First-principles data

Calculations on Al2B4N3P3 (space group Cm) (-3% (001) biaxial strain) with PBE+D3(BJ) yield a V/N of 12 Å³/atom.

With DFT (PBE), we obtain for InBAs2 (space group P-4m2) a stiffness matrix element C44 of 50.96 GPa, a νH of 0.264, an empirically predicted hardness HV of 6.247 GPa, a polycrystalline longitudinal sound velocity of 4.853 km s⁻¹, a polycrystalline shear wave velocity of 2.748 km s⁻¹ and a Debye characteristic temperature from elastic data of 330.4 K.

With MEAM (force field), we obtain for MnFe2CoNi8 (space group C2/m) a bulk modulus B of 185 GPa.

Calculations on Ru2Ni2SiGe (space group P3m1) with DFT (PBE) yield an E_f of -0.3 eV per atom.

Calculations on hcp tin (space group P63/mmc) (external pressure of 4.5 GPa) with DFT (PBE) (remark: doubtful) yield a Fermi-surface average of vF of 13.05 10⁵ m/s.

With DFT (PBEsol), we obtain for ordered ZnSe0.75Te0.25 (space group P3m1) an E_f of -0.6 eV per atom.

With PET-MAD-S 1.6 (machine-learned potential), we obtain for Ta3WC2 (space group P-3m1) (P-3m1 atomic arrangement with 25% mixed pairs) an E_f of -0.6 eV per atom.

With r2SCAN meta-GGA, we obtain for copper (space group Fm-3m) a D(E) averaged from about 0.2 eV below to about 0.2 eV above EF of 0.286 states/eV per atom, a Fermi-surface average of vF of 11.41 10⁵ m/s, an arithmetic mean of the Voigt and Reuss shear moduli of 57.60 GPa, an E_Hill of 154.6 GPa, a stiffness matrix element C11 of 201.1 GPa and a stiffness matrix element C12 of 143.7 GPa. Experimentally, it has a shear modulus of 45 GPa (291 K), a Young's modulus of 117 GPa (bulk material), a C11 of 169 GPa and a C12 of 123.9 GPa (single crystal, 298 K).

With DFT (PBEsol), we obtain for 8H-zinc sulphide (space group P63mc) (+1.6% (0001) biaxial strain) a calculated smallest direct gap of 1.862 eV. As measured, unstrained ZnS (8H, P63mc) has a band gap of 3.83 eV.

With r2SCAN meta-GGA, we obtain for ZrSiO4 (space group I41/amd) (-4.5% uniaxial strain along [110]) a static dielectric constant ε0 of 12. Measurements on unstrained ZrSiO4 (zircon, I41/amd) find a static permittivity of 12 (ceramic, approximate value).

With DFT (PBEsol), we obtain for a 2D sheet of CuSnO2 a lowest Γ-point phonon frequency excluding acoustic modes (imaginary reported as negative) of 152.8 1/cm.

Calculations on InAl7N8 (space group P3m1) (on the lattice of GaAl7N8) with DFT (PBEsol) yield a directionally averaged hole effective mass (harmonic mean) of 0.832 m_0.

Calculations on Tl3Br2I (space group P-6m2) with DFT (PBEsol) yield a lowest Γ-point phonon frequency excluding acoustic modes (imaginary reported as negative) of 29.26 1/cm, an average electronic part of the relative permittivity of 5.629 and a long-wavelength refractive index n∞ averaged over polarisation directions of 2.373.

With r2SCAN meta-GGA, we obtain for LaFeAl2O6 (space group P4/mmm) (remark: not the ground state) a total magnetic moment per atom of 0.5 μB per atom.

Calculations on RbAgCuBr4 (space group P42/mmc) with DFT (PBEsol) yield a V/N of 34 Å³/atom.

Calculations on trigonal Te (space group P3121) with PBE+D3 yield a V/N of 33 Å³/atom. In experiments on Te (P3121), the volume is 34.00 Å³/atom (diffraction).

With MACE-MPA-0+D3(BJ) (machine-learned potential), we obtain for β-InSe (space group P63/mmc) a V/N of 30 Å³/atom.

Calculations on Ba3Mo2O7 (space group I4/mmm) (-2% (110) biaxial strain) with DFT (PBEsol) yield a D(E) averaged from about 0.4 eV below to about 0.4 eV above EF of 0.351 states/eV per atom, an elastic strain energy of 10.35 meV per atom and an avg. in-plane stress (+ = tension) of -5.872 GPa.

With MACE-MPA-0 (machine-learned potential), we obtain for WTiO4 (space group C2/m) (-0.5% (001) biaxial strain) a V/N of 13 Å³/atom.

Calculations on chalcopyrite magnesium silicon nitride (+0.5% uniaxial deformation along [001]) with DFT (PBEsol) yield a me* of 0.42 m_0.

Calculations on PdReS4 (space group P2/m) (on the lattice of PtReS4) with rev-vdW-DF2 yield a D(E) averaged from about 0.2 eV below to about 0.2 eV above EF of 0.594 states/eV per atom.

Calculations on InAl2BAs4 (space group P3m1) with DFT (PBE) yield an E_f of -0.1 eV per atom.

Calculations on Zr3CN (space group R-3) (+1.6% uniaxial deformation along [0001]) with DFT (PBE) yield a D(E) averaged from about 0.2 eV below to about 0.2 eV above EF of 0.715 states/eV per atom.

With SCAN, we obtain for Cr3WSb4 (space group P2/m) a D(E) averaged from about 0.2 eV below to about 0.2 eV above EF of 0.537 states/eV per atom, a spin polarisation near the Fermi level of 36.83 % and a largest on-site spin moment of 3.326 Bohr magnetons.

With DFT-LDA, we obtain for beta-H2CdO2 a V/N of 9 Å³/atom. Experiment gives H2CdO2 (Cm) a volume of 9.85 Å³/atom (diffraction).

Calculations on KBiHf2O6 (space group Pmm2) with DFT (PBEsol) yield a ρ_calc of 8.381 g/cm3, a nearest-neighbor distance averaged over all atoms of 2.136 Å, a lattice constant a of 4.068 Å, a lattice parameter b of 8.251 Å, a cell parameter along the c axis of 4.138 Å and an average distance from the Bi site to its 12 nearest neighbors of 2.840 Å.

Calculations on CuZn (space group Pm-3m) (at the lattice parameters of AuZn) with r2SCAN meta-GGA yield a D(E) averaged from about 0.2 eV below to about 0.2 eV above EF of 0.271 states/eV per atom and a Fermi-surface average of vF of 13.61 10⁵ m/s.

Calculations on GeSi2 (space group Cm) (external pressure of 2 GPa) with Tersoff (force field) yield a V/N of 20 Å³/atom.

With DFT (PBEsol), we obtain for MnCoS (space group F-43m) a total magnetic moment per atom of 1.3 μB per atom.

With PET-OMAD-S (machine-learned potential), we obtain for TaSi5Ge6 (space group C2) a V/N of 22 Å³/atom.

Calculations on Hf2Au (space group I4/mmm) (+1.5% (001) biaxial strain) with optB88-vdW (remark: without LO-TO splitting) yield a highest-frequency Γ mode without LO–TO splitting of 160 1/cm.

With DFT-LDA, we obtain for Mg3ZnO4 (space group Pm-3m) a me* of 0.27 m_0.